DFT results

| crystal | space group | case | theory | remark | ω_max(Γ) [cm-1] | experimental value |
|---|---|---|---|---|---|---|
| tetragonal HgS4Zn3 | No. 115 | under biaxial strain of +2.4% in the (001) plane | CHGNet 0.3.0 (machine-learned potential) | without LO-TO splitting | 282 | - |
| nickeline (nickel arsenide) | No. 194 | P = 2.5 GPa | DFT (PBE) | without LO-TO splitting | 286 | - |
| beta-gallium nitride | - | +0.8% [001] uniaxial strain | DFT-LDA | without LO-TO splitting | 553 | unstrained GaN (F-43m): highest zone-centre phonon 552 cm⁻¹ |
| HfSnS4 | Pc | - | MACE-MPA-0 (machine-learned potential) | without LO-TO splitting | 336 | - |
| hexagonal titanium disulfide (TiS2) | No. 194 | -1.5% [0001] uniaxial strain | r2SCAN+rVV10 | without LO-TO splitting | 406 | - |
| fluorite-type CoSi2 | Fm-3m | +2.4% biaxial strain in the (001) plane | r2SCAN meta-GGA | without LO-TO splitting | 367 | - |
| monoclinic O6Se2Ti | No. 14 | under biaxial strain of +1.5% in the (100) plane | DFT (PBE) | without LO-TO splitting | 863 | - |
| cubic AuSn3 | No. 225 | - | PBE+D3(BJ) | without LO-TO splitting | 100 | - |